Q: What does PBE give for WTi2V2C5 (R3m) (+2.4% biaxial strain in the (0001) plane, other dimensions held)?
A: The calculated band gap is 0.0 eV.

Q: What does r2SCAN give for CuMg₃O₄ (Pm3̄m, no. 221) (ε_biax = +0.5% in the (001) plane)?
A: The density is 4.489 g/cm³, the mean distance to the nearest neighbour is 2.088 Å, the shortest distance from Cu to its first shell of neighbours is 2.088 Å, the longest distance from Cu to its first shell of neighbours is 2.107 Å and the strain normal to the (001) plane is -0.373 %.

Task: estimate the PBEsol+D3(BJ) result for ordered Ge₀.₅Si₀.₅O₂ (P2₁2₁2, no. 18) (ε_biax = +1.2% in the (100) plane).
Answer: calculated smallest direct gap 2.970 eV

As measured, VN (Fm-3m) has a formation enthalpy of -217.3 kJ/mol (B1).
Q: What does PET-MAD-S 1.6 (machine-learned potential) give for δ-VN?
A: The formation energy is -1.2 eV/atom.

In experiments on unstrained K2SiF6 (Fm-3m), the optical gap is 9.6 eV (powder, 7.3 K, exciton peak in synchrotron VUV luminescence excitation spectrum).
Q: What does LDA give for hieratite (K₂SiF₆) (-1.5% [111] uniaxial strain)?
A: The calculated smallest direct gap is 7.830 eV.

Task: estimate the LDA result for ReMoS₄ (P6̄m2, no. 187) (under 6 GPa).
Answer: density of states within about 0.2 eV of the Fermi level 0.541 states/eV per atom

Q: What does MACE-MPA-0 (machine-learned potential) give for In₂GeSiO₇ (Cm, no. 8) (ε_biax = -1.5% in the (100) plane)?
A: The lowest optical phonon at the zone centre (negative if imaginary) is 93.77 cm⁻¹.

Q: What does r2SCAN+D3(BJ) give for Mo₃TaS₈ (Imm2, no. 44) (ε_biax = -1.5% in the (010) plane)?
A: The longest distance from Ta to its first shell of neighbours is 2.432 Å and the strain normal to the (010) plane is 0.497 %.